Formula	Space group	System	Method	Computed smallest direct gap [eV]	lab value
Mg₅ZnO₆	P2/m	-	rev-vdW-DF2	3.567	-
ordered GaP₀.₆As₀.₄	R3m	-	PBEsol	0.729	GaP0.6As0.4 (alloy, F-43m): smallest direct gap = 2.16 eV (polycrystal, 1e+17 carriers per cm³, 300 K, electroreflectance)
hexagonal CdH₂O₂	-	uniaxial [112̄0] strain of +4.5%, laterally clamped	r²SCAN+rVV10	2.451	-
Hf₂ZrTiO₈	P4̄2m	-	HSEsol	5.103	-
ScPb₂VO₆	Amm2	-	LDA	2.047	-
ordered KBr₀.₅Cl₀.₅	P4/mmm	-	GW (G0W0 from LDA)	6.866	-
silicon(IV) selenide	I4̄2d	-	PBE0@PBE	4.207	-
4H-carborundum	-	-3.6% equibiaxial strain in (0001)	PBEsol	3.033	unstrained SiC (3C, F-43m): smallest direct gap = 6.0 eV (298 K)
w-boron nitride	-	-1% equibiaxial strain in (112̄0)	HSE06@PBE	9.998	BN (hexagonal (layered), P63/mmc): smallest direct gap = 6.42 eV (film, 300 K, photocurrent excitation spectroscopy)
ordered Sc₀.₅Ga₀.₅N	R3̄m	constrained to the ScInN₂ lattice	TPSS	1.637	-
ordered In₀.₅Ga₀.₅Te	-	two-dimensional crystal	PBEsol+D3	1.476	-
ε-molybdic oxide	-	uniaxial [010] strain of -0.5%	HSE06@PBE	4.322	MoO3 (orthorhombic alpha-MoO3, Pnma): smallest direct gap = 3.2 eV (nanostructure, diffuse reflectance spectroscopy)